{"formula": "Rb4AgPu3S8", "sg": "R-3m", "xc": "HSE06 hybrid DFT", "theoretical single-spin-channel band gap [eV]": 3.23}
{"formula": "CePtAl5", "sg": "P4/mmm", "xc": "r2SCAN meta-GGA", "hyperbolic spectral bandwidth Δ(ħω) [eV]": 0.00, "avg. Im ε_inter for λ from 800 to 2500 nm": 32}
{"formula": "Y4GaSiN", "sg": "Cmcm", "xc": "r2SCAN meta-GGA", "interband imaginary permittivity ε″ at 3 eV": 8.8, "interband imaginary permittivity ε″ at 5 eV": 7.0}
{"formula": "C10H11NO2S", "sg": "P-1", "xc": "r²SCAN+rVV10", "C–H nearest-neighbor distance [Å]": 1.08, "C–O nearest-neighbor distance [Å]": 1.21, "C–N nearest-neighbor distance [Å]": 1.34, "first-neighbor distance r(C–C) [Å]": 1.39, "C–S nearest-neighbor distance [Å]": 1.77}
{"formula": "BaMo6Te8", "sg": "R-3", "xc": "r²SCAN+rVV10", "Mo quadrupolar coupling magnitude [MHz]": 1.83, "highest-frequency Mo NQR line [MHz]": 0.512}
{"formula": "Sr2PdAlO6", "sg": "I4/m", "xc": "r2SCAN meta-GGA", "bare conduction-electron plasma energy Ep [eV]": 1.92, "smallest principal value of unscreened ħω_p [eV]": 1.83, "lowest plasmon energy [eV]": 0.92, "above-plasmon transparency window width [eV]": 0.00, "αs (opaque sample) [%]": 77, "light transmittance τv of a 10 nm layer [%]": 69}
{"formula": "C4S3Cl4", "sg": "P-1", "xc": "r²SCAN+rVV10", "hole effective mass mh* at 4° from the b* axis [m0]": 3.6, "m*h (18° off [101]) [m0]": 5.6, "mh at 16° to [100] [m0]": 19}
{"formula": "HfNbSnC", "sg": "P-3m1", "xc": "r2SCAN meta-GGA", "total DOS at the Fermi energy calculated with SOC [per eV per atom]": 0.31}
{"formula": "NbSBr3", "sg": "C2/c", "xc": "HSE06 hybrid DFT", "theoretical minimum direct energy gap [eV]": 1.84, "theoretical band gap including spin-orbit coupling [eV]": 1.82}
{"formula": "indium(III) sulfide (In2S3)", "sg": "C2/m", "xc": "r2SCAN meta-GGA", "In 5s orbital occupancy per atom": 0.9, "occupied In 5s band centre relative to the VBM [eV]": -6.21, "In 5p orbital occupancy per atom": 1.5, "S 3p orbital occupancy per atom": 4.7, "occupied S 3p band centre relative to the VBM [eV]": -2.25}
{"formula": "RbLiO", "sg": "Pnma", "xc": "r2SCAN meta-GGA", "Vzz at the Rb nucleus [×10²¹ V/m²]": 3.88, "Rb-site field-gradient asymmetry parameter": 0.92, "Rb quadrupolar coupling magnitude [MHz]": 12.5, "highest-frequency Rb NQR line [MHz]": 7.10, "Vzz at the Li nucleus [×10²¹ V/m²]": 0.55, "Li-site field-gradient asymmetry parameter": 0.51}
{"formula": "Ti2VGaC", "sg": "P4/mmm", "xc": "r2SCAN meta-GGA", "net magnetization [μB/atom]": 0.0}
{"formula": "ScPdAs", "sg": "Pnma", "xc": "r2SCAN meta-GGA", "Re εr at 633 nm wavelength": 12, "Im(ε) at 633 nm": 24}
{"formula": "CoZn2", "sg": "Cmcm", "xc": "r2SCAN meta-GGA", "net magnetization [μB/atom]": 0.0}
{"formula": "gallium(III) selenide (Ga2Se3)", "sg": "P6122", "experiment": "Ga2Se3 (Cc): bulk modulus 51 GPa (powder, high-pressure X-ray diffraction)", "xc": "r²SCAN+rVV10", "bandgap pressure coefficient αP [meV/GPa]": 102, "theoretical change in band gap per unit volumetric strain [eV]": -3.76, "theoretical logarithmic volume derivative of the minimum direct bandgap [eV]": -3.76, "inverse volume compressibility [GPa]": 36.9}
{"formula": "K4IO5", "sg": "I4", "xc": "r²SCAN shifted to the HSE06 gap", "RI at 589 nm (polarization ⊥ c)": 1.72, "n (E ∥ c, λ = 589 nm)": 1.65}